Simulation summary

We ran PBEsol on Mg2LuSbO6 (R3) (on the lattice of Mg2ScSbO6) and found that its Debye temperature (elastic) is 543.1 K.
When 9R-ZnS (R3m) is calculated with r2SCAN, the Debye temperature (elastic) is 361.4 K. Experiment gives ZnS (cubic, F-43m) a Debye temperature of 315 K (300 K).
We ran PBEsol on In5PAs3Sb (Imm2) and found that its Debye temperature (elastic) is 233.6 K.
We ran r2SCAN on La4Zn4SiGe3 (C2) and found that its Debye temperature (elastic) is 340.9 K.
We ran PET-MAD-S 1.6 (machine-learned potential) on GaBPAs (Pmm2) and found that its Debye temperature (elastic) is 519.2 K.
When copper aluminum disulfide (P42/m) is calculated with r2SCAN, the Debye temperature (elastic) is 198.7 K.
We ran r2SCAN on TaV2Ni6Zn3 (Cmmm) and found that its Debye temperature (elastic) is 437.4 K.
We ran r2SCAN on Pb2AuO2I (R-3m) and found that its Debye temperature (elastic) is 118.4 K.
When BaNiGe2 (Cmcm) is calculated with r2SCAN, the Debye temperature (elastic) is 277.8 K.
When RuGa2 (P4/mmm) is calculated with PET-MAD-S 1.6 (machine-learned potential), the Debye temperature (elastic) is 391.8 K. In the lab, RuGa2 (orthorhombic TiSi2 type, Fddd) shows a Debye temperature of 450 K (ceramic, from elastic constants, ultrasonic pulse echo).
When Pt2RhCoAl4 (Cmmm) is calculated with PBEsol, the Debye temperature (elastic) is 424.9 K.
When Pd3Al (I4/mmm) is calculated with PET-MAD-S 1.6 (machine-learned potential), the Debye temperature (elastic) is 320.0 K.
When Na2UF6 (Immm) is calculated with r2SCAN, the Debye temperature (elastic) is 298.7 K.
When Na2BrI (Imma) is calculated with r2SCAN, the Debye temperature (elastic) is 193.1 K.
We ran r2SCAN on Al2NbW5 (Cmmm) and found that its Debye temperature (elastic) is 336.3 K.
We ran PBEsol on YSc2Ge4 (Immm) (on the lattice of YSc2Si4) and found that its Debye temperature (elastic) is 382.5 K.
We ran PBEsol on Ge3O4 (Pbam) and found that its Debye temperature (elastic) is 356.4 K.
When Ba3CaO4 (Cmmm) is calculated with PBEsol, the Debye temperature (elastic) is 334.7 K.
We ran AM05 on Cs2AgCuTe2 (P-6m2) and found that its Debye temperature (elastic) is 176.9 K.
When Ba4SrCdN2Bi2 (Cmmm) is calculated with r2SCAN, the Debye temperature (elastic) is 228.7 K.
When TaAlRu (Pmma) is calculated with PBEsol, the Debye temperature (elastic) is 360.1 K.
We ran PBEsol on Na2AlF5 (Immm) (on the lattice of Ag2AlF5) and found that its Debye temperature (elastic) is 433.7 K.
We ran r2SCAN on Y2Ga3 (Cmcm) and found that its Debye temperature (elastic) is 367.4 K.
When Pd5S (C2/m) is calculated with r2SCAN, the Debye temperature (elastic) is 256.1 K.
We ran r2SCAN on SrCF (C2/m) and found that its Debye temperature (elastic) is 295.4 K.
We ran PBEsol on RbIn2GaI4 (P2/m) and found that its Debye temperature (elastic) is 118.8 K.
We ran PBEsol on ScZrP2 (R-3m) and found that its Debye temperature (elastic) is 513.1 K.
When Nb6AgPd3 (Amm2) is calculated with r2SCAN, the Debye temperature (elastic) is 325.8 K.
When UTi2 (Fd-3m) is calculated with r2SCAN, the Debye temperature (elastic) is 224.3 K.
When V4Co (Fmmm) (at 12 GPa) is calculated with r2SCAN, the Debye temperature (elastic) is 346.0 K.
When ScTiTaO6 (P-31c) is calculated with r2SCAN, the Debye temperature (elastic) is 592.8 K.
We ran PBEsol on ScS2 (C2/m) and found that its Debye temperature (elastic) is 434.1 K.